Within PBEsol, β′-MoO3 (P21/c) (remark: doubtful) is found to have a hole eff. mass (directional harmonic avg.) of 2.560 m_0. trigonal BeCdPb$_2$S$_4$ (P3m1, No. 156) (in the Pb$_2$CdBeSe$_4$ lattice) was studied in r2SCAN+rVV10, where its hole eff. mass (directional harmonic avg.) equals 1.949 m_0. monoclinic C$_{14}$H$_8$S$_2$ (P2$_1$/c, No. 14) (pressurized to 2 GPa) was studied in rVV10, where its hole eff. mass (directional harmonic avg.) equals 1.871 m_0. Within r2SCAN, monoclinic INaO$_2$ (C2/c, No. 15) is found to have a hole eff. mass (directional harmonic avg.) of 3.538 m_0. Ba2CaB2Se6 (C2/m) was studied in N12, where its hole eff. mass (directional harmonic avg.) equals 0.571 m_0. BaBe2ZnB2O6F2 (P-3) (at 2 GPa) was studied in r2SCAN (remark: doubtful), where its hole eff. mass (directional harmonic avg.) equals 2.162 m_0. Within LDA, tetragonal NaO$_4$Re (I4$_1$/amd, No. 141) is found to have a hole eff. mass (directional harmonic avg.) of 2.781 m_0. Within HSE06, rhombohedral CoLa$_2$O$_{12}$PbSrTe$_2$ (R3, No. 146) (in the BaSrLa$_2$CoTe$_2$O$_{12}$ lattice) is found to have a hole eff. mass (directional harmonic avg.) of 4.588 m_0 and a highest spin moment of any atom of 2.716 Bohr magnetons. Within r2SCAN, trigonal GeO$_8$SrV$_2$ (P-3, No. 147) (remark: doubtful) is found to have a hole eff. mass (directional harmonic avg.) of 2.705 m_0. triclinic C$_{18}$H$_{10}$Cl$_2$O$_2$Se$_2$ (P-1, No. 2) (pressurized to 2 GPa) was studied in r2SCAN+D3(BJ) (remark: doubtful), where its hole eff. mass (directional harmonic avg.) equals 4.495 m_0. BeSe (P63/mmc) (at 4 GPa) was studied in PBEsol, where its hole eff. mass (directional harmonic avg.) equals 0.389 m_0. Within r2SCAN, monoclinic Al$_6$AsP$_5$ (Cm, No. 8) (+2% uniaxial deformation along [001], cell otherwise fixed) is found to have a hole eff. mass (directional harmonic avg.) of 0.351 m_0, a strain energy per atom of 4.171 meV/atom and a uniaxial stress σ (positive in tension) of 3.196 GPa. triclinic C$_{12}$H$_{16}$NiO$_2$S$_8$ (P-1, No. 2) was studied in r2SCAN+D3(BJ) (remark: doubtful), where its hole eff. mass (directional harmonic avg.) equals 1.619 m_0. Within r2SCAN+D3(BJ)-ATM, monoclinic Br$_2$C$_6$F$_4$ (P2$_1$/c, No. 14) (in the C$_6$F$_4$I$_2$ lattice) (remark: doubtful) is found to have a hole eff. mass (directional harmonic avg.) of 3.011 m_0. Within r2SCAN, tetragonal AgCr$_2$O$_8$Sc (I-4m2, No. 119) (pressurized to 12 GPa) is found to have a hole eff. mass (directional harmonic avg.) of 1.732 m_0. Within r2SCAN+D4, C8H5ClAs4 (P-1) is found to have a hole eff. mass (directional harmonic avg.) of 2.396 m_0. Within rVV10, monoclinic C$_6$HI$_2$N$_3$O$_6$ (C2, No. 5) (pressurized to 1.5 GPa) (remark: doubtful) is found to have a hole eff. mass (directional harmonic avg.) of 4.514 m_0. Within TASK, C9H11NS3 (P1) is found to have a hole eff. mass (directional harmonic avg.) of 3.448 m_0. tetragonal Hg$_2$Mg$_3$S$_4$Se (I-4m2, No. 119) was studied in revTPSS, where its hole eff. mass (directional harmonic avg.) equals 0.448 m_0. hexagonal Ba$_9$C$_9$SeTe$_2$ (P-62m, No. 189) was studied in rSCAN, where its hole eff. mass (directional harmonic avg.) equals 1.642 m_0. cubic HfO$_2$ (Pa-3, No. 205) (in the PtO$_2$ lattice) was studied in HSE06 (remark: doubtful), where its hole eff. mass (directional harmonic avg.) equals 0.946 m_0. hexagonal CrCuS$_2$ (P6$_3$/mmc, No. 194) was studied in r2SCAN, where its hole eff. mass (directional harmonic avg.) equals 0.995 m_0 and its highest spin moment of any atom equals 2.812 Bohr magnetons. When CrCuS2 (R3m) is measured, the ordered moment is 2.37 μB (for Cr, by neutron diffraction). monoclinic Ag$_2$HfSe$_3$ (C2/m, No. 12) (pressurized to 1 GPa) was studied in PBEsol, where its hole eff. mass (directional harmonic avg.) equals 0.637 m_0. Within vdW-DF-C09, monoclinic Ga$_4$Se$_3$Te (Cm, No. 8) (+0.8% [010] uniaxial strain) (remark: doubtful: the differences between the cells may be largely numerical noise or rounding) is found to have a hole eff. mass (directional harmonic avg.) of 0.244 m_0. Within r2SCAN+D3(BJ), C6H6N4O2 (P-1) (-1% biaxial strain in the (100) plane) (remark: doubtful) is found to have a hole eff. mass (directional harmonic avg.) of 4.344 m_0. trigonal Hf$_4$SSe$_9$Zr (P3m1, No. 156) was studied in r2SCAN+D3(BJ), where its hole eff. mass (directional harmonic avg.) equals 0.291 m_0. Within WC, tetragonal Cd$_4$S$_5$Zn (I-4m2, No. 119) is found to have a hole eff. mass (directional harmonic avg.) of 0.310 m_0. Within PBEsol, RbTe (P-62m) is found to have a hole eff. mass (directional harmonic avg.) of 1.185 m_0. Within LDA, rhombohedral As$_3$CdCsO$_6$ (R3, No. 146) (remark: doubtful) is found to have a hole eff. mass (directional harmonic avg.) of 1.077 m_0. hexagonal K$_2$NbS$_4$V (P-6m2, No. 187) was studied in PBEsol (remark: doubtful: the gap is so narrow that the bands may be inverted), where its hole eff. mass (directional harmonic avg.) equals 0.652 m_0. monoclinic Ga$_3$SbSe$_4$Te$_2$ (Cm, No. 8) (+1.6% uniaxial deformation along [100], cell otherwise fixed) was studied in PBEsol (remark: doubtful), where its hole eff. mass (directional harmonic avg.) equals 0.612 m_0. Within SOGGA, tetragonal AlKTe$_2$ (P4$_2$/m, No. 84) (biaxial ε$_∥$ = -3%, (001) plane) is found to have a hole eff. mass (directional harmonic avg.) of 0.807 m_0, a strain energy per atom of 4.021 meV/atom and an average of the two in-plane principal stresses (tension taken as positive) of -0.500 GPa.